Computed values

Calculations on ScSbS₂F₂ (Pmn2₁, orthorhombic) with r2SCAN+rVV10 yield an atomic volume of 20.3 Å3/atom.

With BEEF-vdW, we obtain for Zr₂TaSe₄Te₂ (C2/m, monoclinic) an atomic volume of 28.3 Å3/atom.

With r²SCAN, we obtain for Mn2OSe (I-42d) (remark: not the ground state) an atomic volume of 18.6 Å3/atom.

Calculations on Zn4CdS3Se2 (I4mm) with vdW-DF-cx yield an atomic volume of 18.8 Å3/atom.

With SevenNet-0 (machine-learned potential), we obtain for Ca₄Zn (I4/mmm, tetragonal) an atomic volume of 35.2 Å3/atom.

Calculations on BaCu₂Te₂ (P3̄m1, trigonal) with SevenNet-l3i5 (machine-learned potential) yield an atomic volume of 28.1 Å3/atom.

With HSE06, we obtain for La₆As₂SbBi₃ (C2/m, monoclinic) (P = 3 GPa) an atomic volume of 32.2 Å3/atom.

Calculations on Lu3GaInN5 (Imm2) with GGA-PBEsol yield an atomic volume of 12.4 Å3/atom.

Calculations on BaAgZnGa2 (I-4m2) with r²SCAN yield an atomic volume of 22.7 Å3/atom.

Calculations on Ta2NbAu (P4/mmm) with PET-MAD-S 1.6 (machine-learned potential) yield an atomic volume of 17.7 Å3/atom.

In the lab, PdCu3 (P4/mmm) shows a volume of 12.50 Å³/atom (diffraction). Calculations on PdCu3 (P63/mmc) with LDA yield an atomic volume of 11.8 Å3/atom.

Calculations on Cu2Si (Immm) with PET-OMat-S (machine-learned potential) yield an atomic volume of 12.3 Å3/atom.

With PET-OMat-S (machine-learned potential), we obtain for Cu₃Ni (Fm3̄m, cubic) an atomic volume of 11.5 Å3/atom.

Calculations on Bi₄Se₃O₄ (Amm2, orthorhombic) with GGA-PBEsol yield an atomic volume of 19.4 Å3/atom.

With HSE06, we obtain for FeCuC₅N₆O (I4mm, tetragonal) an atomic volume of 19.9 Å3/atom.

Calculations on V5Mo (Cmmm) with LDA yield an atomic volume of 13.0 Å3/atom.

With GGA-PBEsol, we obtain for Ga₃Al₂N₄P (Cm, monoclinic) an atomic volume of 12.4 Å3/atom.

With HSE06, we obtain for Na2BiInS4 (P2/m) an atomic volume of 22.5 Å3/atom.

Calculations on Ti₂PtCuAl₂ (P6̄m2, hexagonal) with TM yield an atomic volume of 14.8 Å3/atom.

With MACE-MPA-0 (machine-learned potential), we obtain for W₄Cu (I4/mmm, tetragonal) an atomic volume of 15.3 Å3/atom.

Calculations on K₂ThCu₂S₄ (C2/m, monoclinic) (P = 4.5 GPa) with r2SCAN+D3(BJ) yield an atomic volume of 20.8 Å3/atom.

Calculations on Ni₃PtAl₈ (Pm3̄m, cubic) with BEEF-vdW yield an atomic volume of 16.0 Å3/atom.

With rMS-RPBEl, we obtain for In2TlAl2Sb5 (Imm2) (at 3 GPa) an atomic volume of 31.7 Å3/atom.

With GGA-PBEsol, we obtain for TlMgZnBO₃Br₂ (R3, rhombohedral) an atomic volume of 22.8 Å3/atom.

Calculations on Ca₂Au₃Ga (Pmm2, orthorhombic) with r²SCAN yield an atomic volume of 22.2 Å3/atom.

With MACE-MPA-0 (machine-learned potential), we obtain for AcLaTl₂Se₄ (P2/m, monoclinic) an atomic volume of 34.1 Å3/atom.

With BEEF-vdW, we obtain for AsSe₃S₂F (P1, triclinic) (remark: doubtful: it relaxed to a cell whose proportions differ from the given one's by over 8%) an atomic volume of 30.1 Å3/atom.

With HSE03, we obtain for Sn₃Ge₄C (P3m1, trigonal) (ε_[0001] = +2%, uniaxial) an atomic volume of 24.4 Å3/atom.

Calculations on BaMg₂Se₃ (Immm, orthorhombic) with GGA-PBEsol yield an atomic volume of 25.8 Å3/atom.

With HSE06+D3(BJ), we obtain for Hf2SnPtSe8 (P2/m) (-1.2% uniaxial strain along [100]) an atomic volume of 23.2 Å3/atom.

In experiments on BaSi2 (P-3m1), the volume is 25.20 Å³/atom (diffraction). With LDA, we obtain for BaSi₂ (P4₃32, cubic) an atomic volume of 24.1 Å3/atom.

Calculations on ordered Al₀.₅Ga₀.₅F₃ (R3̄, rhombohedral) with HSE06 yield an atomic volume of 11.7 Å3/atom.